DFT results

| formula | symmetry | system | functional | result | experimental value |
|---|---|---|---|---|---|
| Cd1 Cr8 Ge3 Se16 | R3m | - | r²SCAN | E_f -0.66 eV per atom | - |
| K₂ScCrO₄ (potassium scandium chromium oxide) | R3̄m | double counting: following, kelvin: 600 | PBEsol+DMFT at 600 K, paramagnetic | DMFT bandgap E_g in the PM phase 2.9 eV; maximum persistent local magnetic moment along one axis in the paramagnetic state (DMFT) 3.0 Bohr magnetons; largest single-axis instantaneous local moment from dynamical mean-field theory 3.10 Bohr magnetons | - |
| La-Mg-Al compound La₂MgAl₂ | P4/mbm | no spin | r²SCAN | average volume per atom 28.3 A^3/atom | - |
| LiMnTe₂ (lithium manganese telluride) | Pnnm | - | r2SCAN with spin-orbit coupling in second variation | orbital magnetic moment of the most magnetic atom (r2SCAN) 0.043 Bohr magnetons | - |
| La₂CrMoO₆ (lanthanum chromium molybdenum oxide) | R3̄ | - | r²SCAN | computed smallest valence-to-conduction band separation at the same k-point 1.97 eV | - |
| Cs₂PdF₆ (cesium palladium fluoride) | Fm3̄m | - | r2SCAN+rVV10 | computed band-gap energy 2.77 eV | - |
| hafnium carbodiimide | Pn3̄m | - | GGA-PBE | average volume per atom 29.9 A^3/atom | - |
| Heusler alloy Ru₂TiGe | - | - | r²SCAN | mass per unit volume 9.73 g/cm³; decomposition energy (negative if stable) -208 meV atom⁻¹; cohesive energy per atom 6.05 eV per atom | - |
| C4 Cl8 N2 | C2/m | - | r2SCAN+D4 | net spin moment 0.00 μB/atom | - |
| CsScI₃ (cesium scandium iodide) | P6₃/mmc | - | HSE | computed band-gap energy 0.00 eV | - |
| KCoCl3 | R-3c | - | r2SCAN+U | average volume per atom 23.1 A^3/atom | - |
| C₆H₄NBr₂Cl | Pnma | - | r2SCAN+D4 | average volume per atom 14.4 A^3/atom | volume 14.87 Å³/atom (293 K, diffraction) |
| La₂Ni₂O₅ (lanthanum nickel oxide) | C2/c | - | r²SCAN | E_f -2.54 eV per atom | - |
| Al1 Li1 O4 Si1 | R3 | - | r²SCAN | E_f -2.99 eV per atom | Al1 Li1 O4 Si1 (phase not stated): formation enthalpy -2124.2 kJ/mol (298 K) |
| CaVF₅ (calcium vanadium fluoride) | C2/c | - | r2SCAN+U | net spin moment 0.00 μB/atom | - |
| HoNiC₂ (holmium nickel carbide) | Amm2 | - | r²SCAN | shear modulus μ 108.3 GPa; tensile modulus 269 GPa | - |
| F1 N1 Re1 | P2₁/c | - | GGA-PBE | E_f -0.79 eV per atom | - |
| CsBaAlF6 | F-43m | - | r²SCAN | computed band-gap energy 8.04 eV | - |
| Zr-Pt-Cu-In compound ZrPtCuIn | F4̄3m | - | r²SCAN | E_f -0.67 eV per atom | - |
| Rb2SiS3 | C2/m | - | GGA-PBE | average volume per atom 31.3 A^3/atom | volume 29.48 Å³/atom (296 K, diffraction) |
| LHO pyrochlore | - | - | r²SCAN | mass per unit volume 7.93 g/cm³; decomposition energy (negative if stable) -70 meV atom⁻¹; cohesive energy per atom 7.53 eV per atom | density 7.84 g/cm³ (pyrochlore) |
| Ag₂SnSe₃ (silver tin selenide) | Cmc2₁ | - | r2SCAN+rVV10 | compression modulus 49 GPa | - |
| PdZrS₂ (palladium zirconium sulfide) | P3m1 | - | HSE | computed band-gap energy 1.11 eV | - |
| Sc3OsCl3 | P21/m | - | r²SCAN | mass per unit volume 4.50 g/cm³; decomposition energy (negative if stable) 62 meV atom⁻¹; cohesive energy per atom 5.03 eV per atom; Fermi-level density of states 0.32 per eV per atom | - |